Simulation summary

Within DFT (PBEsol), tetragonal AuAlSiSe₄ (I4̄) is found to have a formation energy of -0.45 eV per atom. tetragonal Zr₄AuIn₃ (P4/mmm) was studied in DFT (PBEsol) (remark: without LO-TO splitting), where its highest zone-center phonon frequency equals 194 cm⁻¹. Within DFT (r2SCAN), monoclinic CrPd₂Zn₆ (C2/m) (cell parameters taken from CrPd₂Au₆) is found to have a density of states within about 0.2 eV of the Fermi level of 0.347 states/eV per atom, a spin polarisation near the Fermi level of 6.68 % and a largest spin moment on one atom of 3.870 μB. Within DFT (PBEsol), tetragonal CuAgB₂Se₄ (I4̄) (+1% biaxial strain parallel to (001)) is found to have an energy relative to the unstrained cell of 1.076 meV/atom and a mean in-plane stress, positive in tension of 1.059 GPa. Within r²SCAN+D3(BJ), CO2 (Pa-3) (at 2 GPa) is found to have a volume of 12.1 Å³ per atom. In the lab, CO2 (Pa-3) at ambient pressure shows a volume of 14.82 Å³/atom (150 K, diffraction). Bi4Ge3O12 (I4/mmm) was studied in r²SCAN+D3(BJ), where its onset of strong absorption (10 per μm) equals 4.093 eV, its reflectance at 589 nm equals 18.53 %, its refractive index at 589 nm equals 2.511, its extinction coefficient at 589 nm equals 0.000, its refractive index at 193 nm equals 2.431 and its extinction coefficient at 193 nm equals 1.623. In the lab, Bi4Ge3O12 (I-43d) shows a refractive index of 2.15 (undoped). Within DFT (LDA), trigonal HfMoS₂Te₂ (P3m1) (remark: doubtful: the average over energy may be far from the value at the Fermi level itself, and can even change the other way) is found to have a density of states within about 0.2 eV of the Fermi level of 0.503 states/eV per atom. cubic VRuFeIn (F4̄3m) was studied in DFT (PBEsol), where its bulk modulus equals 223 GPa. monoclinic Y₄CNS₂ (P2/m) (+1.6% biaxial strain parallel to (001)) was studied in DFT (LDA), where its computed band gap equals 0.00 eV. Within PET-OMAD-S (machine-learned potential), cubic HfWMn₄ (F4̄3m) (+1.5% [111] uniaxial strain) is found to have an energy relative to the unstrained cell of 1.473 meV/atom and a uniaxial stress, positive in tension of 2.392 GPa. Within PET-OMat-S (machine-learned potential), InTi4NiSe8 (F-43m) (on the lattice of InCr4NiSe8) is found to have a bulk modulus of 83 GPa. orthorhombic Ta₅CoRu₅Pt (Imm2) was studied in DFT (r2SCAN), where its formation energy equals -0.37 eV per atom. tetragonal Sr₂NiWO₆ (I4/m) was studied in DFT (LDA), where its largest spin moment on one atom equals 1.538 μB. Measurements on it find an ordered moment of 1.9 μB (tetragonal B-site ordered double perovskite, for Ni, 1.5 K, neutron powder diffraction). tetragonal InIrLi₂ (I4/mmm) was studied in DFT (LDA) (remark: doubtful), where its density of states within about 0.2 eV of the Fermi level equals 0.338 states/eV per atom and its mean Fermi velocity equals 7.720 10⁵ m/s. Within hybrid DFT (HSE06), rhombohedral NaCdI₃ (R3̄) is found to have a mean electron effective mass of 0.28 electron masses. Nb3Au2 (I4/mmm) (-3% uniaxial strain along [001]) was studied in WC, where its density of states within about 0.2 eV of the Fermi level equals 0.655 states/eV per atom.